DFT results

We ran PBEsol+D3(BJ) on carbon dioxide (R-3m, rhombohedral) (at a pressure of 3 GPa) and found that its lowest q = 0 optical phonon frequency ν_opt (minus sign if imaginary) is 215.2 cm^-1.

We ran r²SCAN on Pd₃Ta (I4/mmm, tetragonal) (at the lattice parameters of TaNi₃) and found that its basal-plane resistivity scaling figure of merit (ρ_0λ) is 12.11 10⁻¹⁶ Ω m² and its c-axis resistivity–mean free path product is 15.33 10⁻¹⁶ Ω m².

We ran GGA-PBEsol on HfThBr8 (I-4m2) and found that its m_h* (harmonic average over directions) is 0.740 mₑ, its G_VRH is 20.07 GPa, its aggregate Young's modulus Y (VRH) is 51.07 GPa, its elastic modulus C11 is 109.1 GPa and its elastic modulus C12 is 16.64 GPa.

When ordered Zr₀.₇₅Ti₁.₂₅N (Imm2, orthorhombic) is calculated with r2SCAN+SOC, the formation energy is -1.39 eV/atom.

When GaCsSe₂ (C2/c, monoclinic) is calculated with GGA-PBEsol, the lowest q = 0 optical phonon frequency ν_opt (minus sign if imaginary) is 25.03 cm^-1, the mean electronic dielectric constant ε_∞ is 4.583 and the isotropically averaged refractive index n(λ → ∞) is 2.141.

When CuMgSrSi₂ (I-4m2, tetragonal) (at the lattice parameters of SrMgAuSi₂) is calculated with HSE, the D(E) averaged from about 0.2 eV below to about 0.2 eV above E_F is 0.190 states/eV per atom.

We ran MACE-MPA-0 (machine-learned potential) on Ni₃Cu₂La (P6/mmm, hexagonal) (remark: without LO-TO splitting) and found that its maximum zone-center phonon frequency (no LO-TO splitting) is 256 cm^-1.

As measured, RhV (P4/mmm) has a volume of 13.58 Å³/atom (diffraction). When RhV (Cmmm, orthorhombic) is calculated with SevenNet-l3i5 (machine-learned potential), the mean atomic volume is 13.8 A^3/atom.

We ran HSE on Sn₃Ga₃Au₂CuZr₃ (P-1, triclinic) (-3% (010) biaxial strain, out-of-plane dimension fixed) and found that its theoretical electronic band gap is 0.00 eV.

We ran DFT-LDA on TlIn2H3F6 (C2/m) and found that its mean atomic volume is 17.7 A^3/atom.

When Cu₂Ge₃O₈ (C2/m, monoclinic) is calculated with HSE (remark: not the ground state), the mean atomic volume is 10.3 A^3/atom.

When Mg2PtAg (P4/mmm) is calculated with HSE (remark: without LO-TO splitting), the maximum zone-center phonon frequency (no LO-TO splitting) is 281 cm^-1.

We ran r2SCAN+SOC on AlZr₃CN (P-3m1, trigonal) and found that its mean atomic volume is 15.5 A^3/atom.

When LaPtAu2 (I4/mmm) is calculated with vdW-DF-C09, the D(E) averaged from about 0.2 eV below to about 0.2 eV above E_F is 0.413 states/eV per atom and the average v_F is 5.069 10⁵ m/s.

We ran vdW-DF-cx on ordered HgSe₀.₇₅S₀.₂₅ (Amm2, orthorhombic) and found that its mean atomic volume is 30.2 A^3/atom.

When SnScMg₂ (P4/mmm, tetragonal) (at a pressure of 2 GPa) is calculated with GGA-PBEsol, the mean atomic volume is 20.6 A^3/atom.